{"formula": "Ag4Ni4Bi", "sg": "I4/mmm", "case": "in the unit cell of Ag4Cd4Bi", "xc": "GGA-PBEsol", "calculated band gap [eV]": 0.00}
{"formula": "Ga2TeSe", "sg": "P63mc", "measured": "GaTe0.5Se0.5 (alloy, monoclinic, C2/m): band gap 1.8 eV (nanostructure, photoluminescence)", "xc": "evGW0@r2SCAN", "calculated band gap [eV]": 1.65}
{"formula": "NaLiZnS2", "sg": "P3m1", "measured": "NaLiZnS2 (alloy, P-3m1): band gap 3.41 eV (UV-Vis transmission)", "xc": "GGA-PBEsol", "calculated band gap [eV]": 1.83}
{"formula": "Ta4ReTe10", "sg": "Cm", "case": "under biaxial strain of +2% in the (001) plane, other dimensions fixed", "xc": "optPBE-vdW", "calculated band gap [eV]": 0.00}
{"formula": "Sn3HfS3Se5", "sg": "P3m1", "case": "+2% isotropic strain within the (0001) plane", "xc": "r2SCANh", "calculated band gap [eV]": 1.51}
{"formula": "Heusler MnCo2Si", "case": "+1.2% isotropic strain within the (001) plane", "measured": "unstrained MnCo2Si (full-Heusler, Fm-3m): band gap 0 eV (metallic, no gap)", "xc": "PBEsol+SOC", "calculated band gap [eV]": 0.00}
{"formula": "In5AlP5Sb", "sg": "Pmm2", "xc": "GGA-PBEsol", "calculated band gap [eV]": 0.25}
{"formula": "Sn2Hg3Se2Te3", "sg": "Imm2", "xc": "HSE", "calculated band gap [eV]": 0.00}